Computed values

Task: estimate the r²SCAN result for Ga6PAs3Sb2 [P-4m2] (on the lattice of In6PAs3Sb2).
Answer: calculated energy gap 0.00 eV

Task: estimate the HSE result for BiSbGeO₅ [Cm, monoclinic].
Answer: calculated energy gap 3.55 eV

Task: estimate the HSE result for Pt₂Te [P6₃/mmc, hexagonal].
Answer: calculated energy gap 0.00 eV

Q: What does LDA give for 1T-tin(IV) selenide [P-3m1, trigonal]?
A: The calculated energy gap is 0.18 eV.
When it is measured, the band gap is 1.21 eV (1T layered hexagonal (trigonal), 77.6 K, scanning tunneling spectroscopy).